crystal  symmetry  case  theory  remark  result  experiment
WTaSi4C6  P3m1  -  r²SCAN  -  near-Fermi-level density of states (DOS, window half-width ≈ 0.4 eV) 0.275 states/eV per atom  -
K2TlScCl6  P4/mmm  -  rev-vdW-DF2  -  near-Fermi-level density of states (DOS, window half-width ≈ 0.2 eV) 0.163 states/eV per atom  -
cubic TaC  -  -  PBEsol  -  volume 11.0 A^3/atom  volume = 11.04 Å³/atom (diffraction)
orthorhombic Ba$_{3}$Fe$_{2}$O$_{5}$  Immm, orthorhombic  -  r²SCAN  -  volume 16.6 A^3/atom  -
monoclinic RbCaVI$_{2}$Cl$_{4}$  C2, monoclinic  spins antiparallel between neighbouring (010) planes  HSE06  -  calculated electronic band gap 2.59 eV  -
SrMg2Ta2O8  R3m  -  r²SCAN  doubtful  reciprocal of the direction-averaged inverse hole effective mass 2.430 m_0  -
monoclinic Nb$_{4}$Co$_{3}$Ni$_{3}$Cu$_{2}$  Pm, monoclinic  -1.6% (001) biaxial strain  r²SCAN  -  near-Fermi-level density of states (DOS, window half-width ≈ 0.4 eV) 1.135 states/eV per atom; strain energy 8.501 meV/atom; half-trace of the in-plane stress tensor (compression negative) -6.921 GPa  -
monoclinic PbCd$_{2}$ZnSe$_{4}$  Cm, monoclinic  +1.6% (010) biaxial strain  PBEsol+D3(BJ)  doubtful: the gap is so narrow that the bands may be crossed or inverted  calculated minimum direct band gap 0.848 eV  -
PtNiCuAl  Pmmm  -  revTPSS  doubtful: it includes the strain energy of another functional's geometry  enthalpy of formation -0.56 eV per atom  -
tetragonal Au$_{5}$AgSb  P4/mmm, tetragonal  -  vdW-DF  -  volume 21.4 A^3/atom  -
Hf3NbFe4  P4/mmm  -  PBEsol  -  G$_{VRH}$ 74.50 GPa; aggregate Young's modulus Y (VRH) 198.1 GPa; elastic stiffness c11 334.6 GPa; elastic stiffness c12 118.3 GPa; elastic stiffness c13 131.7 GPa; elastic stiffness c33 311.3 GPa  -
rhombohedral CaZnCdWO$_{6}$  R3, rhombohedral  -  WC  -  calculated minimum direct band gap 3.001 eV  -
tetragonal Fe$_{5}$GaSn$_{2}$  I4/mmm, tetragonal  -  LDA  doubtful: it relaxed to a cell whose proportions differ from the given one's by over 8%  volume 12.4 A^3/atom  -
Sr2AlNbO6  Fm-3m  -  HSE06  doubtful  reciprocal of the direction-averaged inverse hole effective mass 1.114 m_0  -
Co10NiPtAl4  Imm2  -  PBEsol  -  maximum distance from Ni to its first-shell neighbors 2.549 Å  -
trigonal Sn$_{7}$SiC$_{4}$  P3m1, trigonal  -  r²SCAN  -  volume 21.9 A^3/atom  -